compound & space group & measured & method & formation enthalpy [eV per atom] \\
\hline
Ca2SbBr & Fm-3m & - & DFT (r2SCAN) & -1.46 \\
BiPd2Y5 & #140 & - & DFT (r2SCAN) & -0.76 \\
LuNa3I6 & #163 & - & r²SCAN+rVV10 & -1.48 \\
BeSrSi & #194 & - & DFT (PBE) & -0.27 \\
Hg2Ta2Ti2C3 & #164 & - & r²SCAN+rVV10 & -0.69 \\
Y2PI2 & #166 & - & rev-vdW-DF2 & -1.61 \\
MoV2O8 & #59 & - & r²SCAN+rVV10 & -2.32 \\
CuNiThGe2 & #129 & - & DFT (r2SCAN) & -0.64 \\
CoDySi & #62 & - & DFT (r2SCAN) & -0.69 \\
ReAlSi & Cmcm & - & DFT (r2SCAN) & -0.47 \\
Ni2ThGe2 & #139 & - & r²SCAN+rVV10 & -0.73 \\
ErPbTlO3 & #62 & - & DFT (PBEsol) & -2.02 \\
Ga2Ni5Sr7O20 & #5 & - & r²SCAN+U & -2.05 \\
AlPtLiSi & #216 & - & DFT (r2SCAN) & -0.61 \\
Ni2Mg2Si & #71 & - & DFT (r2SCAN) & -0.37 \\
CuSc2PS2 & R3m & - & DFT (r2SCAN) & -1.55 \\
zinc aluminum telluride (ZnAl2Te4) & #82 & - & DFT (PBEsol) & -0.41 \\
VKTeO6 & #143 & - & DFT (r2SCAN) & -1.81 \\
CuTiGe2 & #129 & - & DFT (r2SCAN) & -0.34 \\
Mg(ClO4)2 & P21/c & formation enthalpy = -588.3 kJ/mol (298 K) & DFT (r2SCAN) & -0.53 \\
Ni2TiSn & Fm-3m & formation enthalpy = -187 kJ/mol, or -0.485 eV/atom (298 K, direct reaction calorimetry) & DFT (r2SCAN) & -0.43 \\
Be2PO4I & #148 & - & DFT (r2SCAN) & -2.24 \\
LaTh2SbO4 & P4/mmm & - & DFT (r2SCAN) & -3.43 \\
GeTa2Se2 & #160 & - & r²SCAN+rVV10 & -0.61 \\